First-principles data

Calculations on samarium terbium manganese oxide (SmTbMn2O6) in Pmn21, orthorhombic (element: Mn) with r²SCAN+U+V (U and V by linear response) (remark: 4f moments left out) yield a largest atomic magnetic moment from r²SCAN+U+V of 3.49 Bohr magnetons.

Calculations on cesium indium hydride (Cs2InH3) in P63mc, hexagonal with DFT-r2SCAN yield a formation energy from the elements of -0.25 eV/atom.

With DFT-r2SCAN, we obtain for intermetallic MnAuZn2 in Fm-3m, cubic a volume per atom of 14.9 A^3/atom.

With DFT-r2SCAN, we obtain for B2 ZrRu in Pm-3m a formation energy from the elements of -0.72 eV/atom. Measurements on it find a formation enthalpy of -137 kJ/mol (calorimetry).

Calculations on SrGeF in Pnma with PET-MAD, harmonic, on a structure that the potential relaxed and DFT didn't yield a minimum optical mode frequency at Γ from a machine-learning force field (MLFF, imaginary modes negative) of -59 1/cm, a highest Γ-point phonon frequency without LO-TO splitting (machine-learning potential) of 282 1/cm, a MLIP-predicted frequency of the softest cell-doubling mode (negative for an unstable mode) of -50 1/cm, a largest imaginary phonon frequency from a machine-learning potential (given as negative, 0 if none) of -59 1/cm and a maximum phonon frequency (machine-learning potential) of 291 1/cm.

With r²SCAN+rVV10, we obtain for CsCrI3 (cesium chromium triiodide) in Pnnm, orthorhombic a highest magnetic moment on any atom of 3.66 Bohr magnetons, a magnetic polarization J of 0.00 T and an energy of the lowest non-ferromagnetic order relative to the ferromagnetic state of -2 meV per magnetic atom. Measurements on CsCrI3 (β, Pbcn) find an ordered moment of 3.16 μB (for Cr, 1.2 K, neutron diffraction).

Calculations on intermetallic Rb2PdPb5 in Cmcm, orthorhombic with r²SCAN+rVV10 yield a net magnetization of 0.00 μ_B/atom.

Calculations on barium silver tin telluride (BaAg2SnTe4) in I222, orthorhombic with HSEsol yield a calculated band gap of 0.11 eV.